Relaxed structures from a DFT study of interstitial Mn in ZrSiO4 (I41/amd)

They can include metastable forms and reference structures, such as a clean host or a free molecule. Learned potentials proposed many of the starting structures, and made any amorphous part.

A periodic cell (MnO168Si42Zr42, charge +2, atomic moments summing to 4.7 μB), relaxed in r2SCAN:
253
Lattice="-13.2452 0 5.988 -6.6226 -13.2452 0 3.3113 3.3113 14.9701" pbc="T T T"
O -4.531 -8.271 0.33
Si -3.311 -4.948 0.743
O -6.704 -10.315 1.142
O -6.876 -12.752 1.2
O -9.925 -12.804 1.816
O -3.307 -6.163 1.82
O -3.315 -3.729 1.818
Si -6.772 -11.465 2.253
Si -6.624 -4.946 2.252
Zr -3.364 -1.648 2.258
O -1.228 -1.708 2.649
O -7.843 -8.269 2.676
O -5.403 -8.272 2.665
O -5.422 -1.642 2.677
O -12.034 -11.595 3.309
O -7.843 -4.953 3.326
O -5.403 -4.956 3.322
O -7.884 -11.481 3.388
Si -6.619 -8.273 3.743
Zr -9.932 -4.974 3.744
Zr -3.315 -4.953 3.746
Si -6.641 -1.656 3.748
Zr -9.97 -11.576 3.756
O -9.95 -9.497 4.166
O -9.94 -7.058 4.171
O -3.316 -7.044 4.169
O -9.966 -2.872 4.189
O -3.314 -2.865 4.163
O -3.297 -0.428 4.162
O -13.232 -9.51 4.809
O -6.586 -9.51 4.801
O -13.247 -7.078 4.809
O -6.623 -7.061 4.821
O -6.619 -2.873 4.821
O -6.637 -0.436 4.822
O -0.023 -0.415 4.779
Zr -13.212 -11.59 5.223
Si -9.938 -8.281 5.241
Zr -13.248 -5.024 5.216
Zr -6.617 -4.971 5.243
Si -3.292 -1.648 5.237
Zr -6.644 -11.584 5.272
Si -9.919 -1.654 5.25
O -15.296 -11.484 5.593
O -11.148 -11.599 5.67
O -8.714 -11.598 5.686
O -11.161 -4.981 5.671
O -8.715 -4.978 5.666
O -4.529 -4.961 5.665
O -2.09 -4.956 5.661
O -17.778 -11.66 5.834
O -15.337 -8.275 6.305
O -11.155 -8.287 6.316
O -8.712 -8.295 6.306
O -4.536 -8.262 6.319
O -8.704 -1.712 6.334
O -2.069 -1.657 6.301
O -11.157 -1.598 6.339
O -4.511 -1.647 6.306
Si -16.408 -11.466 6.728
Zr -13.244 -8.298 6.739
Zr -6.624 -8.272 6.74
Si -9.934 -5.014 6.73
Si -3.308 -4.964 6.737
Zr -13.423 -1.812 6.683
Zr -6.568 -1.663 6.726
Si -9.933 -11.602 6.751
O -13.246 -10.384 7.162
O -6.616 -10.376 7.158
O -13.248 -6.212 7.155
O -6.625 -6.186 7.162
O -13.244 -3.791 7.156
O -6.616 -3.746 7.165
O -6.634 0.428 7.166
O 0.013 0.437 7.155
Mn -11.589 0.109 7.483
O -9.938 -10.381 7.816
O -16.476 -10.317 7.84
O -9.931 -6.215 7.813
O -3.31 -6.183 7.812
O -9.935 -3.792 7.815
O -3.304 -3.744 7.808
O -3.307 0.423 7.815
O -9.68 0.492 7.781
Si -13.227 -11.598 8.24
Zr -9.936 -8.303 8.233
Zr -3.316 -8.27 8.236
Zr -16.553 -8.224 8.24
Si -13.245 -5.012 8.241
Si -6.619 -4.968 8.237
Zr -3.277 -1.661 8.238
Si 0.003 1.653 8.237
Zr -9.755 -1.813 8.289
O -12.021 -1.597 8.631
O -14.466 -8.275 8.661
O -12.027 -8.291 8.659
O -7.844 -8.285 8.655
O -5.404 -8.277 8.661
O -7.769 -1.683 8.674
O -5.359 -1.653 8.656
O -1.197 -1.654 8.652
O -18.648 -11.66 9.135
O -14.436 -11.574 9.335
O -12.011 -11.599 9.308
O -14.464 -4.974 9.305
O -12.018 -4.982 9.299
O -7.845 -4.961 9.305
O -5.402 -4.97 9.309
O -1.219 1.65 9.303
O 1.22 1.657 9.309
Si -13.245 -8.281 9.732
Si -6.626 -8.279 9.729
Zr -3.308 -4.962 9.729
Si -13.259 -1.652 9.72
Si 0.02 -1.654 9.727
Zr -3.306 1.644 9.736
Zr -16.485 -11.54 9.768
Zr -9.928 -5.025 9.752
Si -6.546 -1.657 9.754
O -9.915 -0.45 10.108
O -16.568 -9.483 10.17
O -9.937 -9.512 10.158
O -9.939 -7.079 10.157
O -3.295 -7.056 10.166
O -9.894 -2.89 10.162
O -3.297 -2.875 10.157
O -3.293 -0.439 10.159
O -13.248 -9.496 10.809
O -6.625 -9.497 10.803
O -13.244 -7.057 10.801
O -6.63 -7.059 10.803
O -13.212 -2.871 10.782
O -6.586 -2.876 10.814
O -6.593 -0.43 10.807
O 0.017 -0.435 10.799
Zr -13.222 -11.582 11.243
Si -16.563 -8.257 11.238
Si -9.946 -8.297 11.23
Si -3.3 -8.278 11.231
Zr -13.245 -4.974 11.228
Zr -6.617 -4.968 11.231
Si -3.3 -1.657 11.232
Si -9.919 -1.643 11.223
Zr -0.01 1.657 11.222
O -17.774 -11.595 11.609
O -11.149 -4.97 11.645
O -2.087 -4.952 11.646
O -15.345 -11.584 11.654
O -8.713 -4.98 11.651
O -4.528 -4.959 11.651
O -4.53 1.655 11.653
O -2.094 1.658 11.654
O 2.082 1.673 11.661
O -15.342 -8.267 12.303
O -11.164 -8.283 12.3
O -8.726 -8.282 12.3
O -4.53 -8.275 12.3
O -4.521 -1.65 12.304
O -2.084 -1.655 12.304
O -11.149 -1.641 12.276
O -8.702 -1.637 12.293
Si -16.575 -11.586 12.723
Zr -13.252 -8.274 12.725
Zr -6.653 -8.27 12.712
Si -9.932 -4.966 12.725
Si -3.306 -4.945 12.715
Zr -13.231 -1.661 12.721
Zr -6.608 -1.653 12.735
Zr -0.002 -1.659 12.718
Si -3.314 1.66 12.727
O -6.651 -10.362 13.147
O -13.246 -6.182 13.145
O -6.623 -6.181 13.147
O -13.237 -3.745 13.139
O -6.628 -3.743 13.149
O -0.033 0.437 13.14
O -13.257 -10.367 13.153
O -6.633 0.441 13.152
O -16.581 -10.366 13.79
O -9.95 -10.365 13.795
O -9.939 -6.183 13.797
O -3.302 -6.171 13.784
O -9.932 -3.739 13.787
O -3.308 -3.733 13.797
O -9.952 0.439 13.79
O -3.32 0.443 13.8
Zr -9.947 -8.275 14.217
Zr -3.387 -8.227 14.185
Si -13.243 -4.963 14.218
Si -6.626 -4.961 14.221
Zr -9.923 -1.653 14.219
Zr -3.308 -1.637 14.222
Si -6.641 1.659 14.225
Si -0.075 1.657 14.2
O -14.473 -8.281 14.644
O -12.033 -8.278 14.648
O -7.861 -8.277 14.643
O -5.436 -8.256 14.619
O -12.01 -1.654 14.636
O -7.839 -1.647 14.649
O -1.218 -1.646 14.644
O -5.4 -1.646 14.652
O -14.462 -4.962 15.291
O -12.024 -4.963 15.292
O -7.844 -4.962 15.294
O -5.405 -4.952 15.292
O 1.148 1.634 15.279
O -7.859 1.657 15.3
O -5.426 1.66 15.302
O -1.263 1.667 15.297
Si -13.255 -8.28 15.713
Si -6.646 -8.271 15.713
Zr -9.934 -4.964 15.713
Zr -3.317 -4.91 15.713
Si -6.621 -1.648 15.723
Zr -9.943 1.659 15.72
Zr -3.345 1.663 15.717
O -9.941 -9.499 16.135
O -9.933 -7.055 16.135
O -9.93 -2.872 16.137
O -3.312 -2.852 16.148
O -9.931 -0.429 16.147
O -3.316 -0.418 16.149
O -16.545 -9.498 16.152
O -13.262 -9.495 16.797
O -13.256 -7.064 16.793
O -6.626 -7.057 16.789
O -13.234 -2.874 16.787
O -6.621 -2.868 16.796
O -6.629 -0.431 16.802
Si -9.938 -8.277 17.198
Zr -13.247 -4.96 17.208
Zr -6.626 -4.959 17.213
Si -9.932 -1.656 17.211
Zr -6.635 1.652 17.22
O -11.16 -4.984 17.64
O -8.716 -4.969 17.632
O -8.717 1.67 17.664
O -4.553 1.655 17.653
O -15.345 -8.286 18.331
O -11.156 -8.285 18.264
O -11.151 -1.669 18.285
O -8.716 -1.66 18.292
Zr -13.227 -8.272 18.678
Si -9.934 -4.984 18.703
Si -9.946 1.668 18.718
O -13.284 -6.199 19.15
O -13.243 -3.75 19.131
O -6.599 2.896 19.173
O -9.971 0.422 19.778
O -9.952 2.861 19.833
Si -13.251 -4.963 20.208
O -12.021 -1.642 20.633

A periodic cell (MnO168Si42Zr42, charge +4, atomic moments summing to 2.9 μB), relaxed in r2SCAN:
253
Lattice="-13.2452 0 5.988 -6.6226 -13.2452 0 3.3113 3.3113 14.9701" pbc="T T T"
O -4.53 -8.315 0.338
Si -3.305 -4.948 0.745
O -6.774 -10.356 1.11
O -6.782 -12.846 1.199
O -9.903 -12.811 1.821
O -3.304 -6.169 1.818
O -3.309 -3.729 1.82
Si -6.792 -11.488 2.215
Si -6.625 -4.948 2.258
Zr -3.383 -1.657 2.269
O -1.193 -1.682 2.633
O -7.84 -8.288 2.677
O -5.403 -8.315 2.657
O -5.432 -1.64 2.686
O -12.018 -11.604 3.311
O -7.842 -4.95 3.335
O -5.401 -4.96 3.326
O -7.818 -11.527 3.404
Zr -9.968 -11.576 3.75
Si -6.615 -8.293 3.744
Zr -3.311 -4.953 3.748
Zr -9.933 -4.968 3.759
Si -6.656 -1.657 3.75
O -9.941 -9.506 4.165
O -9.937 -7.059 4.17
O -3.322 -7.051 4.157
O -3.306 -2.857 4.156
O -10.038 -2.832 4.243
O -3.283 -0.425 4.161
O -13.243 -9.526 4.81
O -6.562 -9.549 4.785
O -13.251 -7.094 4.808
O -6.621 -7.08 4.82
O -6.624 -2.87 4.829
O -6.651 -0.436 4.824
O -0.011 -0.363 4.793
Zr -13.217 -11.594 5.227
Si -9.934 -8.284 5.238
Zr -13.244 -5.045 5.207
Zr -6.616 -4.975 5.241
Si -9.924 -1.579 5.249
Si -3.276 -1.645 5.237
Zr -6.7 -11.57 5.37
O -15.364 -11.531 5.575
O -11.168 -11.608 5.667
O -8.744 -11.589 5.69
O -11.165 -4.992 5.671
O -8.718 -4.963 5.67
O -4.525 -4.96 5.662
O -2.087 -4.948 5.651
O -17.888 -11.823 6.122
O -15.34 -8.295 6.303
O -11.154 -8.291 6.311
O -8.706 -8.304 6.301
O -4.544 -8.26 6.317
O -2.046 -1.657 6.292
O -4.5 -1.641 6.3
O -8.738 -1.683 6.351
O -11.201 -1.367 6.357
Zr -13.479 -1.836 6.635
Zr -13.243 -8.3 6.737
Si -9.94 -5.011 6.731
Si -3.303 -4.961 6.733
Zr -6.548 -1.671 6.718
Si -9.963 -11.604 6.76
Si -16.389 -11.49 6.765
Zr -6.623 -8.253 6.751
O -13.254 -6.207 7.148
O -13.269 -10.396 7.159
O -6.641 -10.37 7.184
O -6.628 -6.177 7.16
O -13.2 -3.767 7.172
O -6.617 -3.739 7.164
O -6.659 0.422 7.162
O -0.005 0.446 7.183
Mn -11.59 0.138 7.485
O -9.956 -10.383 7.817
O -9.923 -6.208 7.816
O -3.307 -6.181 7.806
O -9.976 -3.766 7.797
O -3.302 -3.74 7.803
O -9.776 0.399 7.784
O -3.315 0.42 7.816
O -16.407 -10.358 7.87
Si -13.224 -11.608 8.239
Zr -9.935 -8.307 8.23
Zr -3.316 -8.266 8.229
Zr -16.549 -8.221 8.234
Si -13.235 -5.011 8.238
Si -6.619 -4.961 8.239
Zr -3.261 -1.664 8.243
Zr -9.695 -1.835 8.339
Si -0.009 1.659 8.27
O -12.031 -8.293 8.65
O -5.344 -1.649 8.65
O -11.975 -1.368 8.613
O -14.47 -8.276 8.656
O -7.843 -8.277 8.653
O -5.403 -8.267 8.665
O -7.743 -1.684 8.685
O -1.187 -1.658 8.652
O -18.539 -11.822 8.847
O -14.447 -11.623 9.325
O -12.017 -11.6 9.308
O -14.458 -4.962 9.297
O -12.009 -4.992 9.296
O -5.402 -4.972 9.31
O -7.851 -4.942 9.3
O -1.23 1.653 9.324
O 1.212 1.665 9.323
Si -13.247 -8.283 9.726
Si -6.628 -8.275 9.731
Zr -3.305 -4.962 9.723
Si 0.027 -1.65 9.732
Si -13.252 -1.579 9.722
Zr -3.31 1.64 9.745
Zr -16.441 -11.535 9.817
Zr -9.926 -5.042 9.759
Si -6.512 -1.656 9.765
O -9.874 -0.447 10.133
O -16.584 -9.491 10.171
O -9.937 -9.517 10.151
O -9.938 -7.086 10.153
O -3.266 -7.055 10.167
O -9.899 -2.887 10.172
O -3.293 -2.877 10.157
O -3.289 -0.443 10.164
O -13.137 -2.831 10.728
O -13.26 -9.506 10.796
O -6.629 -9.493 10.806
O -13.245 -7.055 10.792
O -6.638 -7.057 10.805
O -6.569 -2.877 10.818
O -6.579 -0.43 10.813
O 0.018 -0.436 10.807
Si -16.573 -8.255 11.235
Si -9.95 -8.306 11.225
Si -3.276 -8.276 11.228
Zr -13.238 -4.967 11.212
Zr -6.61 -4.966 11.235
Si -3.294 -1.662 11.236
Si -9.905 -1.643 11.245
Zr -0.017 1.654 11.232
Zr -6.586 1.657 11.256
O -17.792 -11.597 11.581
O -11.144 -4.972 11.64
O -8.709 -4.986 11.648
O -2.078 -4.952 11.643
O -15.353 -11.571 11.667
O -4.521 -4.964 11.653
O -4.531 1.651 11.655
O -2.099 1.656 11.662
O 2.076 1.661 11.654
O -15.348 -8.27 12.292
O -11.168 -8.289 12.29
O -8.732 -8.287 12.297
O -4.525 -8.265 12.285
O -4.514 -1.657 12.312
O -2.078 -1.663 12.31
O -11.141 -1.629 12.284
O -8.69 -1.649 12.309
Si -16.602 -11.584 12.723
Zr -13.255 -8.27 12.705
Zr -6.672 -8.273 12.698
Si -9.929 -4.967 12.724
Si -3.297 -4.945 12.713
Zr -13.212 -1.663 12.734
Zr -6.599 -1.659 12.748
Zr 0.001 -1.664 12.725
Si -3.317 1.657 12.732
O -13.255 -10.367 13.148
O -6.662 -10.363 13.148
O -13.246 -6.175 13.129
O -13.234 -3.738 13.115
O -0.045 0.432 13.146
O -6.611 -6.195 13.156
O -6.625 -3.75 13.151
O -6.632 0.442 13.15
O -16.612 -10.363 13.786
O -9.958 -10.37 13.799
O -9.936 -6.185 13.795
O -3.287 -6.182 13.777
O -9.927 -3.74 13.785
O -3.298 -3.744 13.807
O -9.972 0.44 13.785
O -3.324 0.44 13.805
Zr -3.434 -8.222 14.134
Zr -9.95 -8.276 14.207
Si -13.24 -4.956 14.202
Si -6.622 -4.968 14.223
Zr -9.912 -1.657 14.231
Zr -3.303 -1.64 14.226
Si -6.647 1.661 14.222
Si -0.107 1.656 14.197
O -14.471 -8.276 14.62
O -12.028 -8.272 14.623
O -7.859 -8.282 14.642
O -5.428 -8.306 14.628
O -12.007 -1.655 14.637
O -1.212 -1.655 14.649
O -7.831 -1.64 14.663
O -5.394 -1.644 14.663
O -12.024 -4.951 15.279
O -7.837 -4.969 15.3
O -5.399 -4.958 15.294
O -14.457 -4.95 15.28
O 1.125 1.632 15.275
O -7.866 1.657 15.296
O -5.436 1.655 15.306
O -1.277 1.668 15.309
Si -13.25 -8.275 15.675
Si -6.651 -8.282 15.713
Zr -9.933 -4.967 15.708
Zr -3.323 -4.907 15.716
Si -6.613 -1.645 15.737
Zr -9.952 1.658 15.716
Zr -3.36 1.657 15.718
O -9.936 -9.505 16.135
O -9.919 -7.06 16.129
O -9.927 -2.877 16.139
O -16.526 -9.497 16.153
O -3.307 -2.861 16.158
O -9.927 -0.429 16.15
O -3.313 -0.422 16.154
O -13.248 -9.489 16.763
O -13.24 -7.06 16.762
O -6.605 -7.071 16.792
O -13.229 -2.871 16.792
O -6.612 -2.865 16.808
O -6.624 -0.428 16.825
Si -9.911 -8.28 17.187
Zr -6.628 -4.955 17.213
Zr -13.247 -4.942 17.191
Si -9.929 -1.659 17.211
Zr -6.651 1.649 17.208
O -11.167 -5.002 17.64
O -8.717 -4.982 17.636
O -4.573 1.65 17.663
O -8.721 1.682 17.657
O -11.13 -8.279 18.258
O -11.146 -1.675 18.29
O -8.715 -1.666 18.295
O -15.329 -8.289 18.357
Zr -13.175 -8.259 18.576
Si -9.939 -5 18.7
Si -9.953 1.668 18.701
O -13.242 -3.77 19.132
O -13.309 -6.241 19.166
O -6.609 2.946 19.157
O -9.959 0.422 19.771
O -9.989 2.863 19.812
Si -13.255 -4.985 20.205
O -12.009 -1.632 20.64

A periodic cell (MnO168Si42Zr42, charge +1, atomic moments summing to 3.8 μB), relaxed in r2SCAN:
253
Lattice="-13.2452 0 5.988 -6.6226 -13.2452 0 3.3113 3.3113 14.9701" pbc="T T T"
O -4.532 -8.281 0.327
Si -3.252 -4.963 0.76
O -6.618 -12.819 1.181
O -6.626 -10.382 1.177
O -9.931 -12.815 1.831
O -3.287 -6.182 1.828
O -3.281 -3.74 1.825
Si -6.618 -4.96 2.231
Si -6.623 -11.598 2.251
Zr -3.275 -1.654 2.262
O -7.844 -8.275 2.667
O -5.402 -8.294 2.671
O -1.207 -1.653 2.674
O -5.393 -1.633 2.68
O -12.025 -11.563 3.329
O -7.843 -11.592 3.323
O -7.848 -4.979 3.292
O -5.401 -4.924 3.304
Si -6.623 -8.276 3.741
Zr -3.304 -4.965 3.744
Si -6.628 -1.646 3.744
Zr -9.931 -11.596 3.751
Zr -9.925 -4.985 3.758
O -9.92 -2.876 4.139
O -9.931 -9.504 4.173
O -9.924 -7.065 4.187
O -3.321 -7.055 4.164
O -3.309 -2.872 4.172
O -3.307 -0.436 4.176
O -13.25 -9.49 4.822
O -6.628 -9.492 4.817
O -13.233 -7.051 4.815
O -6.618 -7.05 4.806
O -6.632 -2.871 4.806
O -6.632 -0.427 4.814
O -0.001 -0.428 4.817
Zr -13.246 -11.579 5.246
Zr -6.623 -11.582 5.241
Zr -13.222 -4.965 5.242
Zr -6.613 -4.963 5.232
Si -9.925 -1.667 5.234
Si -3.316 -1.656 5.248
Si -9.93 -8.287 5.251
O -17.775 -11.596 5.664
O -15.337 -11.589 5.665
O -11.154 -11.595 5.67
O -8.715 -11.591 5.671
O -11.133 -4.962 5.661
O -8.702 -4.962 5.658
O -4.53 -4.961 5.662
O -2.092 -4.96 5.666
O -15.337 -8.274 6.313
O -11.152 -8.288 6.318
O -8.71 -8.287 6.32
O -4.532 -8.275 6.311
O -11.145 -1.669 6.303
O -8.709 -1.664 6.307
O -4.539 -1.655 6.316
O -2.1 -1.653 6.322
Si -16.556 -11.59 6.737
Si -9.935 -11.593 6.742
Zr -13.245 -8.27 6.738
Zr -6.62 -8.273 6.736
Si -9.917 -4.966 6.738
Si -3.312 -4.96 6.738
Zr -13.231 -1.662 6.738
Zr -6.624 -1.651 6.737
O -13.241 -10.365 7.168
O -6.622 -10.365 7.158
O -13.228 -6.183 7.164
O -6.621 -6.18 7.154
O -13.225 -3.745 7.166
O -6.621 -3.74 7.16
O -6.621 0.439 7.165
O -0.003 0.44 7.16
O -16.554 -10.372 7.812
O -9.939 -10.374 7.816
O -9.924 -6.187 7.806
O -3.313 -6.179 7.811
O -9.92 -3.746 7.808
O -3.317 -3.741 7.813
O -9.93 0.434 7.808
O -3.317 0.435 7.819
Si -13.243 -11.586 8.235
Si -6.631 -11.585 8.227
Zr -16.557 -8.278 8.233
Zr -9.934 -8.277 8.235
Zr -3.313 -8.271 8.233
Si -13.235 -4.965 8.237
Si -6.622 -4.963 8.229
Zr -9.933 -1.655 8.23
Zr -3.321 -1.655 8.247
O -14.465 -8.267 8.655
O -12.024 -8.264 8.655
O -7.843 -8.282 8.659
O -5.403 -8.278 8.655
O -12.018 -1.652 8.66
O -1.238 -1.653 8.673
O -7.846 -1.643 8.664
O -5.409 -1.637 8.668
O -18.648 -11.59 9.309
O -14.46 -11.59 9.312
O -12.028 -11.592 9.32
O -14.458 -4.959 9.308
O -12.019 -4.962 9.31
O -7.841 -4.968 9.303
O -5.406 -4.966 9.305
O -1.224 1.655 9.299
O 1.209 1.658 9.304
Zr -16.562 -11.586 9.728
Zr -9.928 -11.583 9.726
Si -13.244 -8.262 9.723
Si -6.622 -8.286 9.726
Zr -9.934 -4.966 9.729
Zr -3.315 -4.968 9.732
Si -0.015 -1.651 9.738
Si -13.235 -1.648 9.735
Si -6.629 -1.641 9.736
O -9.946 -0.431 10.149
O -16.548 -9.496 10.158
O -9.946 -9.494 10.159
O -9.934 -7.054 10.152
O -3.315 -7.062 10.154
O -9.945 -2.872 10.151
O -3.358 -2.871 10.171
O -3.316 -0.424 10.181
O -13.239 -9.485 10.788
O -6.619 -9.503 10.801
O -6.624 -7.069 10.801
O -13.246 -7.045 10.801
O -13.244 -2.867 10.806
O -6.631 -2.874 10.803
O -6.63 -0.438 10.836
O -0.005 -0.432 10.81
Zr -13.248 -11.566 11.209
Si -16.559 -8.272 11.226
Si -9.936 -8.27 11.227
Si -3.314 -8.282 11.228
Zr -6.629 -4.999 11.213
Zr -13.245 -4.949 11.227
Si -9.961 -1.65 11.216
Si -3.329 -1.65 11.245
Zr 0.009 1.658 11.225
O -17.774 -11.585 11.647
O -8.719 -4.964 11.646
O -4.54 -4.999 11.649
O -2.097 -4.992 11.646
O -2.076 1.71 11.627
O -15.329 -11.605 11.657
O -11.158 -4.956 11.651
O -4.532 1.671 11.702
O 2.094 1.654 11.656
O -15.339 -8.258 12.298
O -11.155 -8.266 12.302
O -8.715 -8.268 12.299
O -4.533 -8.293 12.3
O -8.738 -1.653 12.287
O -2.076 -1.709 12.282
O -11.171 -1.646 12.297
O -4.539 -1.617 12.345
Si -16.559 -11.585 12.721
Zr -6.62 -8.289 12.726
Zr -13.251 -8.227 12.711
Si -9.938 -4.951 12.72
Si -3.316 -5.03 12.714
Zr -6.686 -1.743 12.694
Zr 0.031 -1.657 12.723
Zr -13.264 -1.646 12.726
Si -3.263 1.718 12.717
O -13.325 -10.318 13.104
O -6.659 -3.792 13.118
O -6.615 -10.374 13.152
O -13.248 -6.163 13.152
O -6.622 -6.209 13.151
O -13.249 -3.729 13.153
O 0.004 0.436 13.153
O -6.623 0.463 13.237
O -16.557 -10.365 13.792
O -9.896 -10.331 13.812
O -9.935 -6.167 13.795
O -3.315 -6.239 13.793
O -3.318 -3.831 13.8
O -9.942 -3.732 13.792
O -9.935 0.443 13.798
O -3.165 0.475 13.776
Zr -3.313 -8.301 14.226
Zr -9.932 -8.233 14.221
Si -6.63 -4.993 14.222
Si -13.249 -4.945 14.227
Zr -3.176 -1.788 14.207
Zr -9.981 -1.647 14.217
Si 0.031 1.655 14.223
Si -6.725 1.787 14.22
Mn -4.972 -0.048 14.535
O -14.465 -8.269 14.649
O -12.027 -8.274 14.646
O -7.894 -1.693 14.627
O -12.046 -1.642 14.649
O -1.139 -1.647 14.642
O -7.844 -8.28 14.651
O -5.404 -8.296 14.651
O -5.477 -1.947 14.673
O -12.028 -4.955 15.296
O -7.849 -4.971 15.292
O -5.412 -4.974 15.296
O -14.469 -4.949 15.297
O 1.246 1.65 15.295
O -7.881 1.721 15.324
O -1.175 1.679 15.318
O -5.428 1.823 15.253
Si -13.245 -8.265 15.721
Si -6.623 -8.29 15.721
Zr -3.313 -4.998 15.722
Zr -9.94 -4.946 15.721
Si -6.72 -1.761 15.733
Zr -9.968 1.665 15.725
Zr -3.209 1.763 15.757
O -16.564 -9.499 16.142
O -9.938 -7.026 16.146
O -9.937 -2.863 16.147
O -9.937 -0.426 16.141
O -3.351 -0.42 16.113
O -9.919 -9.447 16.157
O -3.249 -2.889 16.152
O -6.577 -0.443 16.688
O -13.246 -9.486 16.8
O -6.625 -7.07 16.794
O -13.243 -7.049 16.794
O -13.234 -2.873 16.794
O -6.723 -2.91 16.851
Si -9.933 -8.229 17.231
Zr -13.246 -4.961 17.219
Zr -6.63 -5 17.231
Si -9.928 -1.642 17.216
Zr -6.639 1.683 17.235
O -11.156 -4.956 17.645
O -8.717 -4.972 17.645
O -8.712 1.647 17.649
O -4.519 1.67 17.614
O -15.336 -8.29 18.285
O -11.156 -8.255 18.294
O -11.142 -1.649 18.29
O -8.699 -1.625 18.279
Zr -13.25 -8.265 18.718
Si -9.936 -4.962 18.716
Si -9.932 1.647 18.718
O -13.249 -6.184 19.139
O -13.244 -3.745 19.139
O -6.616 2.868 19.132
O -9.927 0.43 19.788
O -9.928 2.866 19.787
Si -13.246 -4.965 20.213
O -11.975 -1.653 20.642

A periodic cell (MnO64Si16Zr16, charge +1, atomic moments summing to 3.8 μB), relaxed in r2SCAN with forces of up to 0.24 eV/Å left:
97
Lattice="6.6226 -6.6226 5.988 6.6226 6.6226 5.988 -6.6226 -6.6226 5.988" pbc="T T T"
O -1.218 -1.677 2.677
O 1.226 -1.693 2.679
Si 0.003 -1.708 3.742
Zr 3.329 1.654 3.743
O 3.325 -2.879 4.146
O 3.322 -0.449 4.175
O -0.009 -2.912 4.82
O 0.016 -0.508 4.821
Zr 0.002 -4.961 5.242
Si 3.322 -1.675 5.242
O -4.532 -4.975 5.675
O -2.092 -4.988 5.666
O 4.535 -4.955 5.67
O 2.1 -4.949 5.676
O 2.153 1.658 5.654
O 4.562 1.657 5.667
O 2.101 -1.683 6.312
O 4.539 -1.675 6.318
Si -3.309 -4.974 6.741
Si 3.32 -4.956 6.747
Zr 0.003 -1.664 6.746
Zr 6.633 -1.663 6.732
Si 3.352 1.654 6.74
Zr 6.603 4.967 6.747
O 6.589 -6.189 7.176
O 0.028 -6.143 7.169
O -0.012 -3.725 7.168
O 6.622 -3.747 7.177
O 6.635 0.427 7.171
O 6.631 2.869 7.163
O -3.311 -6.186 7.828
O 3.316 -6.189 7.81
O -3.299 -3.756 7.812
O 3.323 -3.755 7.846
O 3.333 0.431 7.796
O 3.33 2.872 7.811
Zr 3.327 -8.294 8.242
Si 6.612 -4.968 8.246
Si 0.001 -4.933 8.241
Zr 3.32 -1.647 8.211
Si 6.631 1.652 8.239
Zr -3.328 -8.253 8.261
O -1.212 -8.277 8.638
O 7.862 -1.66 8.646
O 1.232 -8.268 8.678
O 1.242 -1.691 8.673
O -1.207 -1.641 8.664
O 5.408 -1.644 8.694
O -1.217 -4.963 9.306
O 7.863 -5.013 9.287
O 1.223 -4.942 9.306
O 5.403 -4.946 9.345
O 5.409 1.639 9.307
O 7.856 1.68 9.306
Si -0.006 -8.281 9.735
Zr 3.279 -5.043 9.705
Si 0.012 -1.655 9.737
Si 6.665 -1.628 9.723
Zr 3.314 1.683 9.723
Zr 9.941 1.638 9.754
O 3.292 -7.09 10.134
O 3.226 -0.398 10.103
O 3.329 -9.506 10.163
O 9.948 -2.881 10.161
O 9.949 -0.44 10.182
O 3.358 -2.859 10.263
O -0.012 -9.503 10.801
O -0.011 -7.059 10.803
O 0.005 -2.872 10.811
O 6.714 -2.869 10.793
O 0.017 -0.431 10.804
O 6.676 -0.425 10.808
Zr 0.006 -11.59 11.237
Si 3.316 -8.29 11.235
Zr 6.74 -5.089 11.208
Zr -0.015 -4.966 11.227
Si 9.959 -1.664 11.235
Si 3.216 -1.527 11.228
O 2.063 -5.009 11.638
O 4.48 -5.267 11.691
Mn 4.946 -3.344 11.731
O 2.093 -8.288 12.296
O 4.532 -8.272 12.309
O 8.755 -1.655 12.324
O 11.169 -1.669 12.311
O 2.06 -1.607 12.331
O 4.503 -1.44 12.271
Si 3.226 -5.091 12.748
Zr 6.725 -1.555 12.769
O 6.604 -3.735 13.14
O 6.699 -6.199 13.167
O 3.381 -3.762 13.692
O 3.213 -6.23 13.868
Zr 3.327 -8.31 14.234
Si 6.634 -4.968 14.224
O 5.399 -4.992 15.278
O 7.847 -4.924 15.296
